Calculated properties

We ran GGA-PBEsol on cubic V$_3$Si (-0.5% biaxial strain in the (111) plane) and found that its D(E) averaged from about 0.2 eV below to about 0.2 eV above E$_F$ is 1.501 states/eV per atom, its E$_{strained}$ − E$_{unstrained}$ is 0.504 meV atom⁻¹ and its avg. in-plane stress (+ = tension) is -1.440 GPa.
We ran r²SCAN on Zn$_8$S$_4$Se$_3$Te (P3m1) and found that its conduction-band effective mass is 0.16 m_0.
When MnSiN$_2$ (Cm) is calculated with GGA-PBE, the max. atomic spin moment m$_s$ is 1.774 Bohr magnetons.
We ran Stillinger-Weber (force field) on Cd5HgSe6 (Cm) (+1.2% uniaxial strain along [100]) and found that its E$_{strained}$ − E$_{unstrained}$ is 0.916 meV atom⁻¹ and its stress along the uniaxial loading direction (positive for tension) is 0.884 GPa.
When SbAsV2O8 (P1, triclinic) is calculated with HSEsol, the calculated band gap is 2.17 eV.
We ran PBE+D3(BJ) on TaReS2Se2 (P-6m2) and found that its atomic volume is 19.3 Å³/atom.
We ran GGA-PBEsol on Ga3P2As (P3m1) (at 4 GPa) and found that its volume change is -4.431 %.
We ran PET-OMAD-S (machine-learned potential) on Ti$_2$MoPtSi$_4$ (Pm) (+1% biaxial strain in the (001) plane) and found that its atomic volume is 14.5 Å³/atom.
When Na$_3$As (P6$_3$/mmc) (on the lattice of Na3Sb) is calculated with MACE-MPA-0 (machine-learned potential), the minimum optical phonon frequency ω$_{min}$ at the Γ point (imaginary modes negative) is 53.94 cm⁻¹.
When ZrS$_2$ (P2$_1$/c) is calculated with GGA-PBEsol, the mass density is 4.333 g/cm^3, the ⟨d$_{NN}$⟩ is 2.519 Å, the a is 6.043 Å, the lattice constant b is 6.340 Å, the c is 6.300 Å and the ∠(a, c) of the conventional cell is 99.31 degrees. Experiment gives ZrS2 (phase not stated) a density of 3.87 g/cm³ (hexagonal).
We ran r²SCAN on WNb$_2$Mo$_3$Co$_7$ (R3m) (+1.5% biaxial strain in the (11-20) plane, other dimensions held) (remark: doubtful) and found that its E$_{strained}$ − E$_{unstrained}$ is 9.451 meV atom⁻¹ and its avg. in-plane stress (+ = tension) is 7.280 GPa.
When HgZn2SeTe2 (P3m1) (at 6 GPa) is calculated with GGA-PBEsol, the volume change is -9.315 %.
We ran GGA-PBEsol on Li$_2$TaNbO$_6$ (C2) (-0.5% uniaxial strain along [001]) and found that its a is 5.038 Å, its lattice constant b is 9.596 Å, its c is 5.019 Å, its mass density is 5.378 g/cm^3, its ⟨d$_{NN}$⟩ is 1.979 Å and its shortest O nearest-neighbour distance is 1.948 Å.
When Al$_2$YLuO$_6$ (Pm) is calculated with MACE-MPA-0 (machine-learned potential), the formation enthalpy is -3.40 eV per atom.
When WC-type NbN is calculated with r²SCAN, the elastic stiffness c33 is 809.1 GPa, the elastic stiffness c44 is 226.6 GPa, the polycrystalline Poisson's ratio ν (Hill average) is 0.222, the isotropic aggregate V$_P$ is 8.807 km s⁻¹, the isotropic aggregate V$_S$ is 5.266 km s⁻¹ and the Debye characteristic temperature from elastic data is 783.5 K. In the lab, NbN (hexagonal epsilon-NbN, P63/mmc) shows a Poisson's ratio of 0.272 (ceramic, 300 K, ultrasonic interferometry), a longitudinal speed of sound of 8.77 km/s (ceramic, 300 K, ultrasonic interferometry) and a transverse speed of sound of 4.91 km/s (ceramic, 300 K, ultrasonic interferometry). In the lab, NbN (phase not stated) shows a Debye temperature of 309 K.
When Sn$_7$Si$_5$ (C2) is calculated with PET-MAD-S 1.6 (machine-learned potential), the Debye characteristic temperature from elastic data is 271.3 K.